crystal  space group  system  theory  bulk modulus [GPa]  observed
cubic indium nitride  -  -  DFT-PBE  121  InN (P63mc): bulk modulus 125.5 GPa (powder, x-ray diffraction in a diamond-anvil cell)
antifluorite potassium sulfide  -  -  DFT-PBEsol  21  -
half-Heusler TiCoSb  F-43m  -  DFT-PBEsol  157  -
Mo2CSi  P-6m2  -  DFT-PBEsol  275  -
TiHfCN  P4/mmm  -  PET-OMat-S (machine-learned potential)  246  -
3C-SiC  F-43m  +2% uniaxial strain along [001]  DFT-PBEsol  213  unstrained SiC (β (cubic), F-43m): bulk modulus 224 GPa
ordered BaTe₀.₅Se₀.₅  P4/mmm  -  DFT-PBEsol  36  -
rock-salt calcium selenide  -  ε_biax = +1.2% in the (001) plane  DFT-PBEsol  48  unstrained CaSe (NaCl type, Fm-3m): bulk modulus 49 GPa (mean cation polyhedral modulus, equals crystal's by symmetry)
L12 LiAu₃  -  -  DFT-PBEsol  130  -
CdCS₃  R3̄c  -  DFT-PBE  46  -
HfVN₂  R3m  -  DFT-PBEsol  199  -
rock-salt magnesium oxide  -  -  DFT-PBEsol  161  bulk modulus 163 GPa (300 K, adiabatic)
Zn2HgSSe2  I-4m2  -  PET-OMat-S (machine-learned potential)  54  -
LiPdAl₂  Fm3̄m  -  DFT-PBEsol  114  -
Ta₂PtAl₅  P4/mmm  -  PET-OMAD-S (machine-learned potential)  145  -
HfTi₂B₆  R3̄m  -  PET-OMAD-S (machine-learned potential)  224  -